* orthorhombic TiSnO4 (Cmmm): DD-RSH-CAM theoretical smallest valence-to-conduction band gap at the same k-point 4.622 eV
* rhombohedral ZrOHI (R-3m): B1WC theoretical band gap E_g 3.05 eV
* trigonal NaLi2InP2 (P-3m1): PBEsol min. optical phonon freq. at Γ (imag. as negative) 75.92 cm^-1
* Ba2Nb2O7 (C2/m), at 12 GPa: r2SCANh theoretical smallest valence-to-conduction band gap at the same k-point 4.121 eV
* cubic TaRuFeZn (F-43m): SevenNet-l3i5 (machine-learned potential) E_f -0.25 eV per atom
* elpasolite Cs2AgBiCl6, biaxial ε_∥ = -0.8%, (001) plane: r2SCAN+D3(BJ)-ATM atomic volume 30.9 Å^3/atom [experiment: unstrained Cs2AgBiCl6 (Fm-3m): volume 31.43 Å³/atom (293 K, diffraction)]
* rhombohedral BiAlSe3 (R3m): LDA atomic volume 23.7 Å^3/atom
* tetragonal Sn2SSe (I4_1/amd): PET-MAD-S 1.6 (machine-learned potential) (remark: without LO-TO splitting) ω_max(Γ) 164 cm^-1
* monoclinic ScIn2AlN4 (P2/m): B3LYP theoretical smallest valence-to-conduction band gap at the same k-point 3.041 eV
* CdHg3ZnSe5 (Imm2), at 2 GPa: SOGGA11 min. optical phonon freq. at Γ (imag. as negative) 25.41 cm^-1
* tetragonal AgIn3As2Te2 (P-4m2): optB86b-vdW (remark: doubtful: it includes the strain energy of another functional's geometry) E_f -0.18 eV per atom
* trigonal Mg2STe (P3m1), uniaxial [0001] strain of -2%: HSE06 a-axis lattice constant 4.315 Å, c-axis lattice parameter 13.70 Å, mass density 3.131 g/cm³, average nearest-neighbor distance ⟨d_NN⟩ 2.549 Å, minimum distance from Mg to its nearest neighbors 2.413 Å, longest Mg–neighbour distance in the first coordination sphere 2.788 Å
* HfTi2Hg3 (P4/mmm): r2SCAN min. optical phonon freq. at Γ (imag. as negative) 56.49 cm^-1
* trigonal YAgS2 (P-3m1), in the YAgSe2 lattice: HSE06 theoretical band gap E_g 2.85 eV
* monoclinic NaY2AgSe4 (P2/m), uniaxial [010] strain of -1%: HSE06 (remark: without LO-TO splitting) ω_max(Γ) 221 cm^-1
* rhombohedral SnSiGe2 (R3m), (0001)-plane biaxial strain: +3%, cell clamped out of plane: GAM mean density of states in a window of roughly ±0.2 eV centred on E_F 0.070 states/eV per atom, elastic strain energy 17.09 meV atom⁻¹, average in-plane stress (tensile positive) 3.448 GPa
* BaRh2O6 (P-31m): HSE06 bulk modulus B 97 GPa
* rhombohedral Si3Ge7 (R3m), biaxial ε_∥ = -2%, (0001) plane: Tersoff (force field) (remark: without LO-TO splitting) ω_max(Γ) 522 cm^-1
* cubic LiLuC (F-43m): PBEsol harmonic mean of the directional hole effective masses 0.742 m_e, Hill shear modulus 54.52 GPa, VRH Young's modulus 138.9 GPa, C11 238.2 GPa, C12 34.61 GPa
* tetragonal Mn2B (I4/mcm), 8 GPa: HSE12s atomic volume 8.0 Å^3/atom [experiment: Mn2B (I4/mcm) at ambient pressure: volume 9.29 Å³/atom (diffraction)]
* Al2Ge2O7 (C2/m): r2SCAN E_f -2.38 eV per atom
* tetragonal LaIrSiC (P4/nmm): LAK E_f -0.78 eV per atom
* orthorhombic YGe3 (Cmcm), uniaxial [010] strain of -2%: optB86b-vdW mean density of states in a window of roughly ±0.2 eV centred on E_F 0.326 states/eV per atom
* tetragonal CdSnZn2Te4 (I-4), uniaxial [001] strain of -1.5%: HSE06 a-axis lattice constant 6.622 Å, c-axis lattice parameter 12.51 Å, mass density 5.281 g/cm³, average nearest-neighbor distance ⟨d_NN⟩ 2.744 Å, minimum distance from Sn to its nearest neighbors 3.081 Å, longest Sn–neighbour distance in the first coordination sphere 3.081 Å